Computed values

Crystal; Space group; Method; Result; expt.
Hf2TaC3; P-3m1; SevenNet-l3i5 (machine-learned potential); "G_VRH 168.2 GPa; Hill Young's modulus EH 416.6 GPa; elastic constant C11 477.0 GPa; elastic constant C12 147.5 GPa; elastic constant C13 167.6 GPa; elastic constant C33 472.8 GPa"; -
tetragonal PbTiO3; P4mm; PBE; "G_VRH 38.33 GPa; Hill Young's modulus EH 95.86 GPa; elastic constant C11 174.8 GPa; elastic constant C12 80.82 GPa; elastic constant C13 47.26 GPa"; Young's modulus 81 GPa (298 K), C11 235 GPa (perovskite, 300 K, Brillouin scattering), C12 97 GPa (perovskite, 300 K, Brillouin scattering), C13 70 GPa (tetragonal)